First-principles data

| Compound | Space group | Case | Method | Remark | Volume per atom [Å³/atom] | expt. |
|---|---|---|---|---|---|---|
| Co1 Ge2 Ru1 Ti2 | Pmc2_1 | - | r²SCAN | - | 14.4 | - |
| HfZrNb4Mo2C6 | Pm | - | PET-OMat-S (machine-learned potential) | - | 12.7 | - |
| LaFe2Si | P63/mmc | - | HSE06 | doubtful: the cell isn't fully relaxed | 20.1 | - |
| Ta5NbC3 | P31m | - | r²SCAN | - | 13.9 | - |
| NaSr$_2$Pb$_2$B$_3$N$_6$ | Fmmm | - | AM05 | - | 15.2 | - |
| MgNi2Te3 | P6322 | -1.6% biaxial strain in the (0001) plane | HSE06 | - | 20.3 | - |
| Co$_4$Rh$_5$Zn | P4/mmm | +1% uniaxial strain parallel to [100] | PBEsol | - | 12.3 | - |
| lithium aluminum diselenide | R3m | - | SevenNet-0 (machine-learned potential) | - | 23.6 | - |
| CdHg$_3$S$_4$ | P$\bar{4}$3m | -1.5% (110) biaxial strain | Stillinger-Weber (force field) | - | 24.6 | - |
| In2SnC | P63/mmc | - | PBEsol | - | 19.5 | - |
| Hf$_4$ZrBN$_4$ | I4/m | - | MACE-MPA-0 (machine-learned potential) | - | 12.1 | - |
| C6At6 | P21/c | - | r²SCAN+rVV10 | - | 26.4 | - |
| metallic silver | Im$\bar{3}$m | - | SCC-DFTB (tight binding) | - | 19.3 | Ag (Fm-3m): volume = 17.05 Å³/atom (293 K, diffraction) |
| strontium hafnium sulfide | R$\bar{3}$ | - | HSE06 | - | 25.3 | - |
| Ag$_2$NiGeSe$_4$ | Pmn2$_1$ | - | SevenNet-0 (machine-learned potential) | - | 24.7 | - |
| In4N3P | R3m | - | GFN1-xTB (tight binding) | - | 19.6 | - |